[WC] trigonal GaAlNP (No. 156): average volume per atom = 15.1 A^3/atom
[PBEsol] tetragonal ordered Cs0.5K0.5GeCl3 (No. 123), under 6 GPa pressure: a-axis lattice constant = 4.930 Å, unit-cell parameter c = 9.867 Å, mass per unit volume = 3.669 g/cc, mean nearest-neighbour (NN) spacing = 2.660 Å, shortest Ge–X distance (X in the first shell) = 2.445 Å, maximum first-shell bond length around germanium = 2.489 Å
[PET-OMAD-S (machine-learned potential)] Ta2Nb2V3N7 (C2/m), +2.4% biaxial strain in the (001) plane, other dimensions held: E(ε) − E(0) = 19.32 meV atom⁻¹, mean biaxial stress (tension positive) = 12.33 GPa
[rSCAN] monoclinic Sc6Se2Te7 (No. 12): harmonic mean of the directional hole effective masses = 0.306 m0
[mBJ] Ru2GeSi (P21), +4.5% uniaxial strain along [100]: calculated bandgap = 0.00 eV; vs experiment: unstrained RuSi0.5Ge0.5 (alloy, P213): band gap 0.2 eV (electrical transport)
[MACE-MPA-0 (machine-learned potential)] hexagonal ordered Na0.5Li0.5S (No. 187): formation energy = -0.84 eV atom⁻¹
[RPBE] rhombohedral ordered Ga0.5In0.5N (No. 166): formation energy = 0.36 eV atom⁻¹
[rev-vdW-DF2] trigonal ordered W0.25Mo0.75Se0.25Te1.75 (No. 156), under biaxial strain of +1.5% in the (0001) plane (remark: doubtful: the gap is so narrow that the bands may be inverted): harmonic mean of the directional hole effective masses = 1.103 m0
[PBEsol] rhombohedral ScInO3 (No. 155), under biaxial strain of +2% in the (0001) plane: calculated bandgap = 2.62 eV
[r²SCAN] hexagonal NaSb (No. 194): average volume per atom = 36.6 A^3/atom; vs experiment: NaSb (P21/c): volume 29.80 Å³/atom (diffraction)
[r²SCAN] orthorhombic WMoPtSi3 (No. 38): electronic DOS in a window of about ±0.2 eV centered on the Fermi energy = 0.655 states/eV per atom
[PBE+D3(BJ)] monoclinic ordered WSe1.75Te0.25 (No. 6), under biaxial strain of +0.8% in the (001) plane: average volume per atom = 20.7 A^3/atom
[r²SCAN] pseudobrookite-type magnesium dititanate, under biaxial strain of +2% in the (100) plane: E(ε) − E(0) = 6.950 meV atom⁻¹, mean biaxial stress (tension positive) = 5.045 GPa
[MACE-MPA-0 (machine-learned potential)] cubic AuInPtSn (No. 216): average volume per atom = 20.3 A^3/atom
[PBEsol] Cs2LiSbI6 (Fm-3m), +1.5% biaxial strain in the (001) plane: calculated bandgap = 1.63 eV
[r²SCAN] spinel CdCr2Se4 (Fd-3m): Voigt–Reuss–Hill shear modulus = 27.87 GPa, isotropic Young's modulus in the Voigt–Reuss–Hill (VRH) scheme = 74.24 GPa, stiffness matrix element C11 = 98.14 GPa, stiffness matrix element C12 = 61.31 GPa, stiffness matrix element C44 = 36.79 GPa, highest spin moment of any atom = 3.167 μB
[rigid-ion Morse (force field)] trigonal ordered Mg0.25Zn0.75O (No. 156), under biaxial strain of +0.5% in the (0001) plane: average volume per atom = 11.8 A^3/atom
[PBE] wurtzite SnC (P63mc) (remark: doubtful): average ε_∞ = 10.31
[PBEsol] rhombohedral ordered In0.4Al0.6As (No. 160), under biaxial strain of -3% in the (0001) plane: harmonic mean of the directional hole effective masses = 0.149 m0, E(ε) − E(0) = 20.37 meV atom⁻¹, mean biaxial stress (tension positive) = -4.511 GPa
[AM05] LiCaP (P-62m), +1% biaxial strain in the (0001) plane: average volume per atom = 19.3 A^3/atom
[r2SCAN+rVV10] rhombohedral GaInNAs (No. 160), under 1 GPa pressure: electronic DOS in a window of about ±0.2 eV centered on the Fermi energy = 0.204 states/eV per atom
[SCAN] cubic BaTiO3 (Pm-3m), +2.4% biaxial strain in the (001) plane, other dimensions held: calculated minimum direct energy gap = 2.138 eV; vs experiment: unstrained BaTiO3 (Pm-3m): band gap 3.41 eV (thermal gap from high-temperature equilibrium conductivity (above 600 C), conductivity minimum vs PO2)
[r²SCAN] MoSSe, 2D sheet, isotropic in-plane strain of -1%: mean nearest-neighbour (NN) spacing = 2.438 Å, separation of the outermost nuclei along the surface normal = 3.371 Å, shortest Se–X distance (X in the first shell) = 2.520 Å, maximum first-shell bond length around selenium = 2.527 Å
[r²SCAN] orthorhombic ordered Ge0.25Si0.75O2 (No. 71), [010], [001] shear strain component = +1.5%: harmonic mean of the directional hole effective masses = 1.323 m0
[PBEsol] monoclinic TiVO4 (No. 11): net magnetization = 0.17 Bohr magnetons per atom
[PBE] MgRuSn4 (I4/mcm), -1.2% biaxial strain in the (001) plane: E(ε) − E(0) = 3.038 meV atom⁻¹, mean biaxial stress (tension positive) = -1.911 GPa
[PET-OMat-S (machine-learned potential)] trigonal PbSi7C8 (No. 156): formation energy = 0.07 eV atom⁻¹
[LDA] cubic Mn3AlC (No. 221), under 10 GPa pressure: electronic DOS in a window of about ±0.2 eV centered on the Fermi energy = 0.866 states/eV per atom, spin polarisation near the Fermi level = -6.97 %, highest spin moment of any atom = 1.058 μB; vs experiment: Mn3AlC (perovskite type, Pm-3m) at ambient pressure: ordered moment 1.25 μB (for Mn)
[PBE] orthorhombic CaCdAsCl (No. 25), under 1 GPa pressure (remark: doubtful: the gap is so narrow that the bands may be crossed or inverted): calculated minimum direct energy gap = 0.356 eV
[LDA] orthorhombic GaAl2N3 (No. 21), under 5 GPa pressure: calculated bandgap = 3.31 eV; vs experiment: GaAl2N3 (alloy, P63mc): band gap 4.87 eV (film, optical transmittance and reflectance)
[PET-OMAD-S (machine-learned potential)] rhombohedral PtAgRh3 (No. 160): softest optical mode frequency at q = 0 (negative if unstable) = 64.92 cm^-1
[PBE+D3(BJ)] MgPb2O3, 2D sheet, with the lattice vectors of MgSn2O3: E_vac − E_VBM = 4.62 eV